According to GGA-PBEsol, MgBeO₂ [P3m1] (remark: without LO-TO splitting) has an ω_max(Γ) of 842 cm⁻¹.
According to PET-MAD-S 1.6 (machine-learned potential), PtAgCuAl [Pmmm] has a formation energy of -0.38 eV per atom.
At the LDA level, Pt₂GeSi [P2₁/c] (remark: doubtful: it includes the strain energy of another functional's geometry) shows a formation energy of -0.59 eV per atom.
When Li3Bi (Fm-3m) is measured, the density is 5.03 g/cm³ (cubic, X-ray) and a = 6.722 Å (Fe3Si type). According to r²SCAN, cubic lithium bismuthide [Fm-3m] has a density of 5.116 g/cm^3, a mean nearest-neighbor separation of 2.893 Å, a length of lattice vector a of 6.682 Å and a mean distance d_avg of the 8 nearest atoms from the Li site of 2.893 Å.
Experiment gives Hf2SSe3 (alloy, P-3m1) a band gap of 1.35 eV (300 K, optical absorption edge). According to r2SCAN+rVV10, Hf₂SSe₃ [P-3m1] (P-3m1 atomic arrangement with 12% mixed pairs) has a calculated electronic band gap of 0.57 eV.
According to WC, a two-dimensional (2D) nanosheet of WMo₃SSe₇ (biaxially strained in plane by +1%) has an electron effective mass of 0.42 m_0.
As measured, unstrained MoP (P-6m2) has a density of 7.34 g/cm³. As measured, unstrained MoP (WC type, P-6m2) has a = 3.223, c = 3.191 Å. At the GGA-PBEsol level, molybdenum phosphide [P-6m2] ((0001) biaxial strain, ε = +1.2%) shows a length of lattice vector a of 3.248 Å, a length of lattice vector c of 3.149 Å, a density of 7.328 g/cm^3, a mean nearest-neighbor separation of 2.448 Å, a minimum first-shell distance around P of 2.448 Å and a longest P–neighbour distance in the first coordination sphere of 2.448 Å.
According to GGA-PBE, Al₂SeS [Pmn2₁] (remark: doubtful) has an electron effective mass of 1.46 m_0.
At the PET-MAD-S 1.6 (machine-learned potential) level, W₃MoS₁₂ [P4] (remark: doubtful: it relaxed to a cell whose proportions differ from the given one's by over 8%) shows a cell volume per atom of 22.6 Å3/atom.
According to GGA-PBEsol, Li₂CdSiO₄ [C2/m] ((001) biaxial strain, ε = +2.4%) has an electron effective mass of 0.41 m_0.
At the GGA-PBE level, Zn₂InAl₃O₈ [Cm] (under uniaxial strain of -1% in the [100] direction) (remark: doubtful) shows a hole effective mass m_h* harmonically averaged over directions of 2.065 m_0.
According to GGA-PBEsol, HfFe₂ [Fd-3m] has a density of states N(E) averaged over approximately E_F ± 0.2 eV of 0.796 states/eV per atom, a near-E_F spin polarization of -2.51 % and a maximum spin magnetic moment on a single atom of 1.750 Bohr magnetons.
According to optB88-vdW, CsAu [Pm-3m] (-2.25% uniaxial strain along [111], other dimensions held) has an electron effective mass of 0.22 m_0.
Experiment gives Co (Fm-3m) a saturation moment per atom of 1.7 μB (fcc, bulk phase value). According to SCAN, cobalt [Fm-3m] has a magnetic moment of 1.80 μB/atom.
At the rigid-ion Morse (force field) level, Sr2ZrTiO6 [Pmm2] (remark: doubtful) shows a cell volume per atom of 13.3 Å3/atom.
According to r²SCAN, BZO [I4/mcm] (under uniaxial strain of -1% in the [001] direction) (remark: doubtful) has a hole effective mass m_h* harmonically averaged over directions of 1.332 m_0.
At the GGA-PBEsol level, HfZrC₂ [R-3m] shows a length of lattice vector a of 3.280 Å, a length of lattice vector c of 16.07 Å, a density of 9.776 g/cm^3, a mean nearest-neighbor separation of 2.313 Å, a minimum first-shell distance around Zr of 2.331 Å and a longest Zr–neighbour distance in the first coordination sphere of 2.331 Å.
According to vdW-DF-C09, Sr2ZrHfO6 [P4mm] (remark: doubtful) has a hole effective mass m_h* harmonically averaged over directions of 1.374 m_0.
According to HSE06@PBE, a sheet of MoSe2 (+2% biaxial strain in its plane) has a VBM depth below vacuum of 5.52 eV.
According to r²SCAN, HfZr₂MoO₈ [P-4m2] has a calculated electronic band gap of 1.20 eV.
According to SCAN, HfGeSi2O8 [P2/m] (remark: doubtful: it includes the strain energy of another functional's geometry) has a formation energy of -2.79 eV per atom.
According to GGA-PBEsol, ReTaAs₃ [Cm] has a density of states N(E) averaged over approximately E_F ± 0.2 eV of 0.369 states/eV per atom.
At the GGA-PBEsol level, Nb2AlC MAX phase [P63/mmc] shows a density of states N(E) averaged over approximately E_F ± 0.2 eV of 0.392 states/eV per atom.
According to PBE+D3, B₆N₅P [P-6m2] has an electron effective mass of 0.11 m_0.